DFT results

* intermetallic ScZrRh2 (P4/mmm): DFT (r2SCAN) volume 17 Å3/atom
* BaSr3Mg2As4 (Cm), -0.75% uniaxial strain along [001]: PET-OMat-S (machine-learned potential) volume 30 Å3/atom
* intermetallic Nb4W3Mo2 (P-3m1): PET-OMAD-S (machine-learned potential) volume 16 Å3/atom
* HfZrS3Se (Pm), +2% [001] uniaxial strain: HSE06+D3 volume 24 Å3/atom
* GeBi4Te7 (P-3m1), -1.6% [11-20] uniaxial strain: GFN1-xTB (tight binding) volume 29 Å3/atom
* hexagonal gallium sesquisulfide, biaxial ε_∥ = +1%, (11-20) plane: DFT (r2SCAN) volume 22 Å3/atom; vs experiment: unstrained Ga2S3 (Cc): volume 21.34 Å³/atom (294 K, diffraction)
* GaAl2N3 (gallium aluminum nitride) (P3m1): WC volume 11 Å3/atom
* Cs2KInCl6 (R-3): DFT-PBEsol volume 32 Å3/atom
* Sc2TiInO (P4/mmm): DFT-PBEsol volume 16 Å3/atom
* HfTiSi (hafnium titanium silicide) (P4/nmm), +1.6% [110] uniaxial strain: HISS volume 17 Å3/atom
* AuGeSeS2 (C2/m): optB88-vdW volume 24 Å3/atom
* β-beryllia, biaxial ε_∥ = -1.2%, (100) plane: DFT-PBEsol volume 7 Å3/atom; vs experiment: unstrained BeO (P42/mnm): volume 6.97 Å³/atom (diffraction)
* diamond cubic tin, -3% [110] uniaxial strain: GFN1-xTB (tight binding) volume 34 Å3/atom; vs experiment: unstrained Sn (Fd-3m): volume 34.19 Å³/atom (diffraction)
* ordered Ga0.75Al0.25P (P-4m2), biaxial ε_∥ = +0.75%, (001) plane: DFT-PBEsol volume 20 Å3/atom
* NiCuSb2 (nickel copper antimonide) (P-3m1), biaxial ε_∥ = +1%, (11-20) plane: DFT-PBEsol volume 18 Å3/atom; vs experiment: unstrained NiCuSb2 (P-3m1): volume 18.26 Å³/atom (diffraction)
* ZrCoNiSi2 (I-4m2), -2% uniaxial strain along [001]: hybrid DFT (HSE06) volume 14 Å3/atom
* InAl2P3 (I-4m2), at 8 GPa: DFT (r2SCAN) volume 20 Å3/atom
* Cs2GeF2Cl4 (I4/mmm): DFT-PBEsol volume 28 Å3/atom
* CaMg5As4 (P-3m1), -4.5% biaxial strain in the (10-10) plane: hybrid DFT (HSE06) volume 21 Å3/atom
* InGaSe2I2 (Cm), biaxial ε_∥ = -0.75%, (010) plane: rVV10 volume 33 Å3/atom
* Ba2SbCl (R-3m): PET-OMAD-S (machine-learned potential) volume 39 Å3/atom
* LaZnAl3 (I-4m2): hybrid DFT (HSE06) volume 21 Å3/atom
* RbNaLi2Te2 (P4mm): DFT (r2SCAN) volume 31 Å3/atom
* MgSc2SeSTe2 (P1): DFT (LDA) volume 30 Å3/atom
* CsNaSeF6 (P312), biaxial ε_∥ = -1%, (0001) plane: DFT (r2SCAN) volume 20 Å3/atom
* YInN2 (yttrium indium nitride) (I-42d): DFT (LDA) volume 16 Å3/atom
* VTaNbC3 (vanadium tantalum niobium carbide) (C2): hybrid DFT (HSE06) volume 10 Å3/atom
* Ga2InAsS3 (Cm): SevenNet-0 (machine-learned potential) volume 25 Å3/atom
* Rb2SrMgSb2 (rubidium strontium magnesium antimonide) (P-4m2): DFT-PBEsol volume 38 Å3/atom
* intermetallic TiPtCu2 (I4/mmm): PET-OMAD-S (machine-learned potential) volume 13 Å3/atom
* Pb3ZnSTe3 (Amm2): PET-OMAD-S (machine-learned potential) volume 31 Å3/atom
* CoC2N2S2 (C2/m): r2SCAN+rVV10 volume 16 Å3/atom; vs experiment: volume 16.55 Å³/atom (2 K, diffraction)